{"formula": "C13H11Br2N2Sb", "sg": "Cm", "case": "+2% biaxial strain in the (001) plane", "xc": "HSE06", "theoretical minimum direct band gap [eV]": 2.998, "ΔE vs. the undeformed cell [meV/atom]": 0.162, "mean biaxial stress (tension positive) [GPa]": 0.105}
{"formula": "BaAg2TiSSe3", "sg": "Cm", "xc": "r2SCAN", "theoretical minimum direct band gap [eV]": 0.580}
{"formula": "GeSiO4", "sg": "Fdd2", "case": "ε_[001] = +1.5%, uniaxial", "xc": "r2SCAN0", "theoretical minimum direct band gap [eV]": 7.525}
{"formula": "AgCd2GaSe4", "sg": "Cm", "case": "-1% biaxial strain in the (010) plane", "experiment": "unstrained AgCd2GaSe4 (Pmn21): band gap = 1.7 eV (293 K, optical absorption edge)", "xc": "HSE06", "theoretical minimum direct band gap [eV]": 0.701}
{"formula": "YLaO2Te", "sg": "I4mm", "xc": "r2SCANh", "theoretical minimum direct band gap [eV]": 3.283}
{"formula": "HgGa4P4Te", "sg": "R3m", "xc": "HSE06", "theoretical minimum direct band gap [eV]": 0.369}
{"formula": "ZnN6", "sg": "C2", "case": "+2.4% biaxial strain in the (010) plane", "xc": "BLYP", "theoretical minimum direct band gap [eV]": 3.679}
{"formula": "α-GeSe", "experiment": "smallest direct gap = 1.21 eV (orthorhombic layered, 300 K, photoreflectance)", "xc": "HSE06", "theoretical minimum direct band gap [eV]": 1.404}
{"formula": "MgB2GeO6", "sg": "R-3", "case": "+3% shear deformation between [1-100] and [0001]", "xc": "DD-r2SCANH", "theoretical minimum direct band gap [eV]": 8.538}
{"formula": "Ba2SnTiO6", "sg": "Fm-3m", "case": "-4.5% uniaxial strain along [110], other dimensions held", "xc": "GW (G0W0@PBE)", "theoretical minimum direct band gap [eV]": 4.984}
{"formula": "Zn8SeTe7", "sg": "Pmm2", "case": "+2.4% shear deformation between [100] and [001]", "xc": "HSE06", "theoretical minimum direct band gap [eV]": 1.926, "median energy of optical transitions [eV]": 5.433}
{"formula": "HgMgCd4Se4Te2", "sg": "Pmm2", "case": "at a pressure of 1.5 GPa", "xc": "HSE06", "theoretical minimum direct band gap [eV]": 1.197}
{"formula": "Sn3CdMg2O6", "sg": "Cm", "xc": "HSE06+D3", "theoretical minimum direct band gap [eV]": 2.633, "orientationally averaged effective hole mass (harmonic average) [m_0]": 0.805}
{"formula": "Al2PAs", "sg": "Pmn21", "case": "ε_[010] = +1.2%, uniaxial", "xc": "OFR2", "theoretical minimum direct band gap [eV]": 1.808}
{"formula": "C10H5F5Fe", "sg": "P21/m", "case": "at a pressure of 2 GPa", "xc": "r2SCAN+rVV10", "theoretical minimum direct band gap [eV]": 3.127}
{"formula": "AlAuMg2Te4", "sg": "I-42m", "xc": "optPBE-vdW", "theoretical minimum direct band gap [eV]": 1.112}